{"formula": "full-Heusler SnTiNi2", "xc": "MS2", "formation energy [eV per atom]": -0.5, "experiment": "formation enthalpy -187 kJ/mol, or -0.485 eV/atom (298 K, direct reaction calorimetry)"}